We ran WC on rock-salt tantalum carbide and found that its D(E) averaged from about 0.4 eV below to about 0.4 eV above E$_F$ is 0.311 states/eV per atom, its isotropically averaged Drude plasma energy is 8.273 eV and its (ρλ)_avg over directions is 6.963 10⁻¹⁶ Ω m². Experimentally, TaC (Fm-3m) has a plasma energy of 7.9 eV (fit to optical phase data).
When Ag3Pb [Pm-3m] is calculated with DFT (PBE) (remark: doubtful: the k-mesh, or the interpolation on it, may be too coarse), the D(E) averaged from about 0.4 eV below to about 0.4 eV above E$_F$ is 0.313 states/eV per atom.
We ran DFT (PBE) on rock-salt zirconium nitride [No. 225] and found that its D(E) averaged from about 0.4 eV below to about 0.4 eV above E$_F$ is 0.332 states/eV per atom.
We ran DFT (PBEsol) on CuRh [P4/mmm] and found that its D(E) averaged from about 0.4 eV below to about 0.4 eV above E$_F$ is 1.440 states/eV per atom, its Hill-averaged shear modulus G$_H$ is 65.21 GPa, its Young's modulus (Voigt–Reuss–Hill average) is 178.1 GPa, its maximum zone-centre phonon frequency ω$_{max}$ of the modelled cell is 267.8 cm^-1, its mixing enthalpy (reference states: Rh and Cu, both in space group Fm$\bar{3}$m) is 163.5 meV per atom and its ν (Hill average) is 0.365.
When A15 Nb$_3$Pb is calculated with DFT (PBEsol) (remark: doubtful), the D(E) averaged from about 0.4 eV below to about 0.4 eV above E$_F$ is 1.030 states/eV per atom.
We ran PW91 on body-centered cubic gold (remark: doubtful) and found that its D(E) averaged from about 0.4 eV below to about 0.4 eV above E$_F$ is 0.280 states/eV per atom.